DFT results

crystal; space group; case; method; result; experiment
Ca2AlNbO6; C2/m; -; SevenNet-0 (machine-learned potential); "Voigt–Reuss–Hill shear modulus 84.02 GPa; Young's modulus (Voigt–Reuss–Hill average) 215.8 GPa; Poisson's ratio (Voigt–Reuss–Hill average) 0.284; longitudinal acoustic velocity (polycrystalline average) 8.069 km s⁻¹; transverse sound velocity vt of the polycrystalline aggregate 4.431 km s⁻¹; θD^el 651.8 K"; -
LiH3NCl; P21; -; HSE06+BSE; "binding energy Eb of the lowest-energy direct exciton 1.194 eV; spectral position of the lowest-energy bright exciton 5.388 eV; refractive index n at 589 nm with electron-hole interaction 1.712"; -
tetragonal ordered Hf0.5Zr0.5NiSi2; P4mm; -; PBEsol+DMFT; "maximum long-time d-shell magnetic moment in the paramagnetic phase 0.084 Bohr magnetons; largest instantaneous d-electron local moment 0.992 Bohr magnetons; quasiparticle mass enhancement 1/Z 1.143"; -
monoclinic Ge2Li2Te3; C2/m; -; PBEsol; "harmonic mean of the directional hole effective masses 0.115 m0; median energy of optical transitions 1.963 eV"; -
Hf3C2Sb; P63/mmc; -1.5% biaxial strain in the (0001) plane; BEEF-vdW; volume 15.5 A^3/atom; -
hexagonal CoIn8; P-62m; -0.75% isotropic strain within the (0001) plane; MS-B86bl; D(E) averaged from about 0.2 eV below to about 0.2 eV above EF 0.453 states/eV per atom; -
tetragonal LuO4P; I41/a; -; r2SCAN; E_f -3.24 eV atom⁻¹; LuO4P (I41/amd): formation enthalpy -1956 kJ/mol (powder, 298.15 K, oxide-melt solution calorimetry)
hexagonal GeMnZr; P-62m; keeping the TaMnGe lattice; r2SCAN; "D(E) averaged from about 0.2 eV below to about 0.2 eV above EF 0.434 states/eV per atom; spin polarisation near the Fermi level 34.24 %; largest atomic spin magnetic moment 2.822 Bohr magnetons"; -
infinite-layer NdNiO2; -; -; CHGNet 0.3.0 (machine-learned potential); volume 12.6 A^3/atom; volume 12.61 Å³/atom (diffraction)
tetragonal CoCuNi2Pt4; P4mm; -; PBEsol; volume 13.0 A^3/atom; -
monoclinic Cl5MnSc; C2/c; parallel spins; PBEsol+U; largest atomic spin magnetic moment 4.406 Bohr magnetons; -
tetragonal FeMgSc2; P4/mmm; +2% isotropic strain within the (001) plane; SevenNet-0 (machine-learned potential); volume 19.8 A^3/atom; -